Simulation summary

Calculations on In4GaB2P7 (Imm2) (+2% biaxial strain in the (010) plane) with HSE06 yield a theoretical Eg^dir of 1.080 eV and a median of the optical transition energies of 4.920 eV.

Calculations on Co3Pd5 (Pmm2) with PBEsol yield a theoretical VBM–CBM gap of 0.00 eV.

Calculations on CoPtAl2 (P21) (-0.75% uniaxial strain parallel to [100]) with HSE06 yield a density of states within about 0.2 eV of the Fermi energy of 0.175 states/eV per atom, a spin polarization around the Fermi energy of -42.14 % and a maximum local spin moment of 1.524 Bohr magnetons.

With HSE06, we obtain for Pb4SnSe3Te2 (I4mm) (-2% biaxial strain in the (001) plane) a theoretical VBM–CBM gap of 0.63 eV.

With r2SCAN+rVV10, we obtain for NbW2S6 (Cm) (lattice parameters set to NbW2Se6 values) a theoretical VBM–CBM gap of 0.00 eV.

Calculations on HfNbCoGe2 (C2/m) (under biaxial strain of +2% in the (001) plane) with r2SCAN yield an average volume per atom of 16.0 Å3/atom.

With SCAN, we obtain for SnZnSSe (P63mc) a theoretical Eg^dir of 1.435 eV.

Calculations on B2 IrAl with PET-MAD-S 1.6 (machine-learned potential) yield an average volume per atom of 13.5 Å3/atom.

Calculations on V5Te8 (C2/m) with PET-OMat-S (machine-learned potential) yield an average volume per atom of 24.8 Å3/atom.

With PBEsol, we obtain for Ga3AlAsBi3 (Pmm2) (lattice parameters set to Ga3AlPBi3 values) a bulk modulus B of 54 GPa.

With PBEsol, we obtain for V4HgO10 (Amm2) (on the lattice of V4ZnO10) a magnetization M of 0.13 Bohr magnetons per atom.

With vdW-DF-C09, we obtain for CaScIrPt (Amm2) a minimum optical phonon frequency ω_min at the Γ point (imaginary modes negative) of 58.50 cm^-1.

With optB86b-vdW, we obtain for AuCu4Mg3Zn (Fmm2) (remark: doubtful: it includes the strain energy of another functional's geometry) a formation energy from the elements of -0.14 eV/atom.

Calculations on Ti2Ni3Si4 (P-3m1) with PBEsol yield a density of states within about 0.2 eV of the Fermi energy of 0.435 states/eV per atom.

With r2SCAN, we obtain for Fe7Co2Al3 (Cm) a magnetization M of 1.63 Bohr magnetons per atom.

Calculations on BaHfP2 (R-3m) with RPA@r2SCAN yield a formation energy from the elements of -1.24 eV/atom.

Calculations on BaAlGeH (P3m1) (+1.5% uniaxial strain parallel to [0001]) with PBEsol (remark: without LO-TO splitting) yield a highest phonon wavenumber at q = 0 (without LO–TO splitting) of 1241 cm^-1. Experiment gives unstrained BaAlGeH (P3m1) a highest zone-centre phonon of 1250 cm⁻¹ (powder, infrared and inelastic neutron scattering).

With SOGGA11, we obtain for YHfTaO6 (P-31c) a bulk modulus B of 137 GPa.

With DD-r2SCANH, we obtain for C3H3BrO2 (Cmc21) a strong-absorption edge at α = 10 × 10⁴ cm⁻¹ of 5.775 eV, a reflectance (589 nm) of 7.134 %, a n(589 nm) of 1.729, an optical extinction coefficient at a wavelength of 589 nm of 0.000, a n(193 nm) of 1.538 and an optical extinction coefficient at a wavelength of 193 nm of 1.244.

Calculations on ScSb2O4Cl (P4/mmm) (lattice parameters set to LuSb2O4Cl values) with PBEsol yield a c33 of 85.55 GPa, a c44 of 23.03 GPa, a Poisson's ratio from the Hill-averaged bulk and shear moduli of 0.253, a longitudinal sound velocity vl (polycrystalline) of 4.942 km s⁻¹, a polycrystalline shear wave velocity of 2.840 km s⁻¹ and a Debye temperature from elastic constants of 381.3 K.

With SOGGA11, we obtain for ordered In0.75Ga0.25P0.75Sb0.25 (Amm2) a bulk modulus B of 60 GPa.

With PBEsol, we obtain for AgAlS2 (Pna21) (+3% uniaxial strain parallel to [001]) (remark: doubtful) a reciprocal of the direction-averaged inverse hole effective mass of 0.714 mₑ.

With PBEsol, we obtain for GaBN2 (P3m1) (under biaxial strain of -2% in the (0001) plane) (remark: without LO-TO splitting) a highest phonon wavenumber at q = 0 (without LO–TO splitting) of 1060 cm^-1.

Calculations on ordered CaSe0.8Te0.2 (I4/m) with LDA yield a formation energy from the elements of -2.10 eV/atom.

Calculations on 2H-TaS2 with rev-vdW-DF2 yield a density of states within about 0.2 eV of the Fermi energy of 0.797 states/eV per atom and a total energy with respect to the P-6m2 structure of 3.58 meV atom⁻¹.

Calculations on PbSn2S3 (P-3m1) with r2SCAN yield an average volume per atom of 25.2 Å3/atom.

Calculations on Sc4PSeS2 (P2/m) (-1% biaxial strain in the (100) plane) with PET-OMat-S (machine-learned potential) yield an average volume per atom of 18.6 Å3/atom.

With r2SCAN, we obtain for FeZn2 (I4/mmm) (parallel magnetic moments) a theoretical VBM–CBM gap of 0.00 eV.

With PBEsol+DMFT, we obtain for W2Au10Zn3Pd (Amm2) a maximum PM-phase persistent d-shell moment of 0.017 Bohr magnetons, a maximum short-time (τ = 0) d-shell moment of 0.666 Bohr magnetons and a quasiparticle mass renormalization of 1.002.

With HSE06, we obtain for ZrTi2Pd5 (P4mm) a density of states within about 0.4 eV of the Fermi energy of 0.459 states/eV per atom.

Calculations on Sr3WSe6 (C2/m) with r2SCAN yield a median of the optical transition energies of 1.042 eV.

Calculations on ordered Hf0.2Ti0.8S2 (P-3m1) with HSE06+D3(BJ) yield a theoretical VBM–CBM gap of 0.88 eV.